NbP (space group I41md) (-3% biaxial strain in the (001) plane) was studied in GGA-PBE, where its mean atomic volume equals 15 Å3/atom.
Within rev-vdW-DF2, a 2D sheet of CdPbO₂ (in-plane strain: +1%, biaxial) is found to have a direction-averaged hole mass m_h (harmonic mean) of 0.604 m0, a strain energy of 1.147 meV per atom and a mean in-plane stress (σ_xx + σ_yy)/2 (negative in compression) of 0.566 N/m.
Within r²SCAN, GaCrO₃ (space group #161) is found to have a conduction-band effective mass of 1.70 m0.
ZrTi3O8 (space group Cm) was studied in GGA-PBE (remark: doubtful), where its conduction-band effective mass equals 2.42 m0.
HfVS₄ (space group #12) (ferromagnetically ordered) was studied in SCAN (remark: doubtful: it includes the strain energy of another functional's geometry), where its ΔE_f equals -1.4 eV/atom.
Ag₂CuSn (space group #25) (uniaxially strained by -1% along [010]) was studied in GGA-PBEsol, where its longest Cu bond length in the first coordination shell equals 2.933 Å and its average strain perpendicular to the loading direction equals 0.363 %.
Within PBE+D3, a sheet of ZnAl2S4 is found to have an EA of 3.5 eV.
In experiments on CdS (Fm-3m), a = 5.464 Å (powder). In experiments on CdS (hexagonal, P63mc), the density is 4.8 g/cm³. rock-salt CdS (space group Fm-3m) was studied in GGA-PBEsol, where its length of lattice vector a equals 5.409 Å, its density ρ equals 6.064 g cm⁻³ and its mean NN distance equals 2.704 Å.
Experiment gives KF (Fm-3m) at ambient pressure a = 5.33 Å. Experiment gives KF (cubic, Fm-3m) at ambient pressure a density of 2.48 g/cm³ (298 K). Within r²SCAN, KF (space group Fm-3m) (at 12 GPa) is found to have a length of lattice vector a of 4.972 Å, a density ρ of 3.140 g cm⁻³, a mean NN distance of 2.486 Å, a shortest F–X distance (X in the first shell) of 2.486 Å, a longest F bond length in the first coordination shell of 2.486 Å and a ΔV/V of -18.22 %.
TiSSe (space group #156) was studied in PBE+D3(BJ), where its density ρ equals 4.553 g cm⁻³, its mean NN distance equals 2.449 Å, its length of lattice vector a equals 3.415 Å, its cell length c equals 5.738 Å and its mean distance d_avg of the 6 nearest atoms from the Ti site equals 2.476 Å.
Within PET-OMat-S (machine-learned potential), PtNi₄Zn₅ (space group #12) is found to have a mean atomic volume of 13 Å3/atom.
A 2D sheet of GeSSe (in-plane strain: +1.5%, biaxial) was studied in PW91, where its calculated smallest direct gap equals 0.701 eV.
In₂AlAsSb₂ (space group #156) ((0001) biaxial strain, ε_∥ = +1.6%, ε_⊥ = 0) was studied in GGA-PBEsol, where its mean NN distance equals 2.709 Å, its shortest As–X distance (X in the first shell) equals 2.664 Å and its longest As bond length in the first coordination shell equals 2.664 Å.
Ag2PdPbO4 (space group I-4m2) (at 1.5 GPa) was studied in GGA-PBEsol, where its mean density of states in a window of roughly ±0.2 eV centred on E_F equals 0.439 states/eV per atom.
Al₄P₃As (space group #38) was studied in HSE06@PBE, where its calculated smallest direct gap equals 2.166 eV.
Within SevenNet-0 (machine-learned potential), VCr7N8 (space group P3m1) (remark: doubtful; without LO-TO splitting) is found to have a highest optical phonon frequency at Γ of 573 cm^-1.